Calculated properties

molybdenum (Mo) in Im-3m by CHGNet 0.3.0 (machine-learned potential) → bulk elastic modulus 292 GPa; vs measured: bulk modulus = 261.2 GPa (bcc, polycrystal, 293 K)
SiZrCrN3 in P3m1 by MACE-MPA-0 (machine-learned potential) → bulk elastic modulus 191 GPa
Co in Fm-3m by r²SCAN+rVV10 → bulk elastic modulus 224 GPa; vs measured: bulk modulus = 182 GPa (300 K)
Ga5P2Bi3 in Imm2 by PET-OMAD-S (machine-learned potential) → bulk elastic modulus 50 GPa
caesium tin bromide (CsSnBr3) in Pm-3m, cell parameters taken from CsSnI3 by LDA → bulk elastic modulus 12 GPa
CoMgF4 in Cmmm by SevenNet-0 (machine-learned potential) → bulk elastic modulus 77 GPa
CoPt2Si6 in P-3m1 by SevenNet-l3i5 (machine-learned potential) → bulk elastic modulus 146 GPa
ScGaO3 in C2/m by PBEsol → bulk elastic modulus 154 GPa
Ag3Cu3Sn2 in Pmm2 by MACE-MPA-0 (machine-learned potential) → bulk elastic modulus 78 GPa
Ge in P43212 by GFN1-xTB (tight binding) → bulk elastic modulus 59 GPa; vs measured: bulk modulus = 76 GPa (Ge-III, st12, pressure derivative fixed at 5, compression)
HfZrI4Cl4 in P2 by LDA → bulk elastic modulus 22 GPa
Zn3SeTe2 in P3m1 by PBE → bulk elastic modulus 47 GPa
InGaSeTe in R3m by LDA → bulk elastic modulus 29 GPa
MgCdSe2 in R-3m, on the lattice of MgZnSe2 by PBEsol → bulk elastic modulus 105 GPa
InBNP in R3m by PET-MAD-S 1.6 (machine-learned potential) → bulk elastic modulus 136 GPa
Ni3GaBi in P-6m2 by MACE-MPA-0 (machine-learned potential) → bulk elastic modulus 112 GPa